DFT results

| crystal | symmetry | functional | remark | mean atomic volume [Å^3/atom] | measured |
|---|---|---|---|---|---|
| cubic dicalcium silicide | - | DFT (r2SCAN) | - | 31 | - |
| AgCuAs2Te2 | Pmn21, no. 31 | PET-OMat-S (machine-learned potential) | - | 27 | - |
| Ba2SrHfTi2O9 | P3m1 | SevenNet-l3i5 (machine-learned potential) | - | 13 | - |
| zinc-blende BP | F-43m | DFT (PBE) | - | 12 | volume 11.68 Å³/atom (diffraction) |
| TiMo2Si6 | C222, no. 21 | DFT (PBE) | - | 14 | - |
| HfZrSe4 | R-3m, no. 166 | DFT (r2SCAN) | - | 22 | - |
| Au2TlGa3 | Fmm2, no. 42 | PET-OMAD-S (machine-learned potential) | - | 19 | - |
| MnFe2Co | P4mm, no. 99 | SevenNet-l3i5 (machine-learned potential) | doubtful: it relaxed to a cell whose proportions differ from the given one's by over 8% | 11 | - |
| Cu4I3Cl | P-43m, no. 215 | DFT (PBEsol) | - | 24 | - |
| 6H-cadmium iodide | P3m1, no. 156 | PBE+D3(BJ) | - | 35 | CdI2 (R-3m): volume 35.47 Å³/atom (diffraction) |
| B4Ge | Cm | MACE-MPA-0 (machine-learned potential) | - | 10 | - |
| TaNbN2 | Amm2, no. 38 | PET-OMat-S (machine-learned potential) | - | 11 | - |
| wurtzite MgTe | P63mc | DFT (PBE) | - | 34 | volume 33.00 Å³/atom (diffraction) |
| dhcp gold | - | DFT (PBEsol) | - | 17 | Au (Fm-3m): volume 16.88 Å³/atom (293 K, diffraction) |
| Hf4ZrAl3 | P-6m2, no. 187 | DFT (PBEsol) | - | 19 | - |
| Zr3Cu4Si2 | P-62m, no. 189 | DFT (PBEsol) | - | 15 | volume 15.55 Å³/atom (diffraction) |
| RhF3 (rhodium trifluoride) | R-3c, no. 167 | PET-MAD-S 1.6 (machine-learned potential) | - | 12 | volume 11.64 Å³/atom (diffraction) |
| AlAs (aluminum arsenide) | - | DFT (LDA) | - | 22 | volume 22.67 Å³/atom (diffraction) |
| 2H-gallium antimonide | - | SevenNet-l3i5 (machine-learned potential) | - | 30 | - |
| La3Sn7 | Cmmm, no. 65 | DFT (r2SCAN) | - | 29 | volume 28.15 Å³/atom (293 K, diffraction) |
| Li2Ag2SO | Immm, no. 71 | DFT (r2SCAN) | - | 17 | - |
| GeTiO3 | R-3, no. 148 | rVV10 | - | 14 | - |
| zinc-blende SiSn | - | PET-OMAD-S (machine-learned potential) | - | 27 | - |
| CaAg | R-3m, no. 166 | PET-OMat-S (machine-learned potential) | - | 26 | CaAg (Cmcm): volume 27.22 Å³/atom (diffraction) |
| CoAl7 | C2/m | PET-OMat-S (machine-learned potential) | - | 15 | - |
| Zr3N4 (zirconium(IV) nitride) | I-43d, no. 220 | DFT (PBE) | - | 16 | - |
| Mg4Zn3CdTe8 | R3m | PBE+D4 | - | 32 | - |
| LiMgAg2 | P4/mmm, no. 123 | PET-OMat-S (machine-learned potential) | - | 17 | - |
| Mg2SnGeN4 | Pc, no. 7 | DFT (PBEsol) | - | 13 | - |
| rhombohedral boron nitride | - | vdW-DF-cx | - | 9 | BN (F-43m): volume 5.91 Å³/atom (diffraction) |
| SeS11 | C2, no. 5 | PBE+D3(BJ) | doubtful | 24 | - |
| CdZn5S3O3 | P3m1, no. 156 | DFT (r2SCAN) | - | 16 | - |